Calculated properties

PbSb2O6-type SrSb2O6 [P-31m] / an optimally tuned hybrid with spin-orbit coupling / calculated band-gap energy 6.1 eV [experimental value: band gap 5.0 eV (powder, optical)]